DFT results

[GGA-PBE] InTe (space group #194): volume = 31.3 A^3/atom; vs measured: InTe (Fm-3m): volume = 29.22 Å³/atom (diffraction)
[GGA-PBE] fluorite-type H2La: C44 = 47.24 GPa, isotropic Poisson ratio (VRH) = 0.271, longitudinal wave velocity of the polycrystalline aggregate = 4.568 km/s, polycrystalline transverse sound velocity = 2.562 km/s, elastic Debye temperature θD = 343.3 K; vs measured: Debye temperature = 243 K